When TaB2 (P6/mmm) is measured, the volume is 8.98 Å³/atom (diffraction). Calculations on hexagonal TaB₂ with WC yield a volume of 9 Å³/atom. With r²SCAN, we obtain for ordered Ba₀.₅Sr₀.₅ZrO₃ in #44 (uniaxial [100] strain of -1%) a volume of 14 Å³/atom. With PET-OMAD-S (machine-learned potential), we obtain for Cu₂GeS₂Te in #44 a volume of 20 Å³/atom. With PBEsol, we obtain for Nb₂Co₃Al₃ in #99 (uniaxial [110] strain of +2.25%) a volume of 14 Å³/atom. Calculations on ordered Cd₀.₆Zn₀.₄Se₀.₈Te₀.₂ in #160 with HSE06 yield a volume of 28 Å³/atom. With r²SCAN, we obtain for W₃Mo₄ in #42 (under 4 GPa) a volume of 16 Å³/atom. With rVV10, we obtain for C₃H₅NSe₂ in #2 a volume of 13 Å³/atom. With PET-OMat-S (machine-learned potential), we obtain for TbPtC₂ in #38 (uniaxial [100] strain of -2%) a volume of 14 Å³/atom. As measured, Si (Fd-3m) has a volume of 20.02 Å³/atom (298 K, diffraction). Calculations on Si with LDA yield a volume of 20 Å³/atom. Calculations on ordered Cd₀.₄Hg₀.₆S₀.₄Se₀.₆ in #8 (-2.4% equibiaxial strain in (100)) with MACE-MPA-0 (machine-learned potential) yield a volume of 28 Å³/atom. Calculations on ordered In₀.₇₅Ga₀.₂₅Se₀.₇₅S₀.₂₅ in #8 (-1% equibiaxial strain in (100)) with r²SCAN+D3(BJ) yield a volume of 27 Å³/atom. With r²SCAN, we obtain for FePd₈ in #139 (AFM, alternating (101) planes) a volume of 15 Å³/atom. Calculations on C20H12F2N4O4 in C2/c (+1.5% biaxial strain in the (100) plane) with rVV10 yield a volume of 10 Å³/atom. Experiment gives C3H7NO2 (P-1) a volume of 9.91 Å³/atom (diffraction). Calculations on C₃H₇NO₂ in #2 with r²SCAN+D3(BJ) (remark: doubtful: two programs disagree under rVV10) yield a volume of 9 Å³/atom. With PBEsol, we obtain for Ga2AlN2P in P3m1 (at 20 GPa) a volume of 12 Å³/atom. With vdW-DF-C09, we obtain for Na₂SiMoN₄ in #82 (+1.5% equibiaxial strain in (001)) a volume of 14 Å³/atom. With HISS, we obtain for ordered Ta₀.₅Nb₀.₅W₀.₅Mo₀.₅ in #216 (uniaxial [001] strain of +1.5%) a volume of 17 Å³/atom. Calculations on BaRuPF in P4/nmm with PET-MAD-S 1.6 (machine-learned potential) yield a volume of 20 Å³/atom. With r²SCAN, we obtain for Zr₈Ir₅RhNi₂ in #8 a volume of 18 Å³/atom. Calculations on ordered BaSrSn₀.₅Ge₀.₅S₄ in #6 with PET-OMAD-S+D3(BJ) (machine-learned potential) yield a volume of 25 Å³/atom. With r²SCAN, we obtain for Sc₂GeSe₄ in #2 a volume of 24 Å³/atom. In the lab, Sr2TiO4 (I4/mmm) shows a volume of 13.58 Å³/atom (diffraction). Calculations on Ruddlesden-Popper Sr₂TiO₄ with PBEsol yield a volume of 13 Å³/atom. With PBEsol, we obtain for LaYNi4Ga2 in P-6m2 a volume of 17 Å³/atom. Calculations on CoCuInSb in #10 (uniaxial [010] strain of +1.6%) with r²SCAN yield a volume of 18 Å³/atom.